According to GGA-PBEsol, the Mg₂La₃In (110) surface [P4/mmm, no. 123] (11.0 Å film) has a surface energy of 0.85 J/m².
According to HSE, a neutral Si vacancy defect in PdAl₄Si [I4₁/amd, no. 141] (48-atom cell, from the pure elements) (remark: doubtful: it includes the strain energy of another functional's geometry) has a defect formation energy of 1.00 eV.
According to HISS, the BaVS₃ (110) surface [Cmc2₁, no. 36] (5.7 Å film) has a largest spin moment on one atom of 1.193 μB.
At the r²SCAN level, KCrS₂ [R3m, no. 160] shows a largest spin moment on one atom of 2.968 μB. When KCrS2 (R-3m) is measured, the ordered moment is 3.04 μB (powder, for Cr, neutron diffraction).